Calculated properties

HISS predicts that Sn$_5$S$_2$Se$_2$Te (R3m) (in the unit cell of Pb$_5$S$_2$Se$_2$Te) has a computed band-gap energy of 0.55 eV.
In experiments on IrGe (Pnma), the band gap is 0 eV (B13, MnP type, a metal, no gap). DFT-HSE06 gives IrGe (Pnma) a computed band-gap energy of 0.00 eV.
As measured, MgO (rock-salt, Fm-3m) at ambient pressure has a band gap of 7.8 eV (approximate). PBEsol+D3 predicts that h-MgO (P63/mmc) (at 4 GPa) has a computed band-gap energy of 3.50 eV.
RS-DDH gives Mg$_2$SrP$_2$O$_8$ (P$\bar{3}$) a computed band-gap energy of 8.98 eV.
As measured, Ga2Se3 (phase not stated) has a band gap of 2.0 eV. revM06 gives Ga$_2$Se$_3$ (C2/m) a computed band-gap energy of 3.50 eV.
HSE03 predicts that VW$_2$Ta$_3$ (P4/mmm) has a computed band-gap energy of 0.00 eV.
vdW-DF-cx predicts that Al2BP3 (P3m1) (-1% biaxial strain in the (0001) plane) has a computed band-gap energy of 0.83 eV.
AM05 gives Mo$_5$Nb$_2$Ti (I4/mmm) a computed band-gap energy of 0.00 eV.
vdW-DF3-opt1 predicts that BiAsSe$_3$ (R3m) has a computed band-gap energy of 0.40 eV.
Experiment gives AgI (P63mc) a band gap of 2.8 eV. r²SCAN+D3(BJ) predicts that AgI (P$\bar{3}$m1) has a computed band-gap energy of 1.95 eV.
As measured, TaBiBa2O6 (R-3) has a band gap of 3.2 eV (film, 40 nm, optical absorption). DFT-HSE06 gives TaBiBa$_2$O$_6$ (C2/m) (ε_[001] = -2%, uniaxial) a computed band-gap energy of 3.48 eV.
DFT-HSE06 predicts that GdScO3 (Pnma) (-1% uniaxial strain along [001]) has a computed band-gap energy of 6.18 eV.
When unstrained SnO2 (P42/mnm) is measured, the band gap is 3.5 eV (approximate). DFT-HSE06 gives pyrite-type SnO$_2$ (applied [110]–[001] shear of +0.75%) a computed band-gap energy of 2.66 eV.
DFT-r2SCAN gives Hg$_2$Cd$_3$MgTe$_6$ (P3m1) (ε_[1$\bar{1}$00] = +2.4%, uniaxial) a computed band-gap energy of 0.40 eV.
LDA (VWN) predicts that TiNb2Mo3 (Cmmm) has a computed band-gap energy of 0.00 eV.
DFT-r2SCAN predicts that CsRb2MgBr5 (Immm) (+1.5% biaxial strain in the (100) plane) has a computed band-gap energy of 4.46 eV.
HISS gives MoW$_3$S$_3$Se$_5$ (P3m1) ((0001) plane strained biaxially by +2%) a computed band-gap energy of 0.64 eV.
SCAN predicts that Mo$_6$NbHf (P4/mmm) has a computed band-gap energy of 0.00 eV.
Measurements on unstrained BiNbO4 (phase not stated) find a band gap of 2.6 eV. SCAN predicts that BiNbO4 (C2/c) (+2% biaxial strain in the (001) plane, other dimensions held) has a computed band-gap energy of 3.04 eV.
DFT-r2SCAN predicts that Mg$_4$Na$_2$Cs$_2$SbAs$_3$ (I4mm) (-3.6% biaxial strain in (001), no Poisson relaxation) has a computed band-gap energy of 1.36 eV.
r²SCAN+SOC gives CuRuMo (I4mm) (in the unit cell of TaRuCu) a computed band-gap energy of 0.00 eV.
HSEsol gives NbTaO$_2$Br$_4$I$_2$ (Cm) (ε_[001] = +1.6%, uniaxial) a computed band-gap energy of 1.69 eV.
r²SCAN+D3(BJ) predicts that Hf3Se5Te (P3m1) has a computed band-gap energy of 0.00 eV.
DFT-HSE06 gives CdGe$_2$SeTe$_2$ (P3m1) a computed band-gap energy of 0.38 eV.